Within MACE-MPA-0 (machine-learned potential), MnFe2Pd3Ni6 intermetallic in Pmm2, No. 25 is found to have a mean atomic volume of 12.6 Å3/atom.

Within r2SCAN, ZrHfO4 in P4/mmm is found to have a mean atomic volume of 10.9 Å3/atom.

Within r2SCAN, inverse spinel magnesium orthostannate in Imma, No. 74 is found to have a mean atomic volume of 11.5 Å3/atom.

Within LDA, wurtzite aluminum nitride in P6_3mc, No. 186 is found to have a mean atomic volume of 10.3 Å3/atom. In the lab, it shows a volume of 10.43 Å³/atom (diffraction).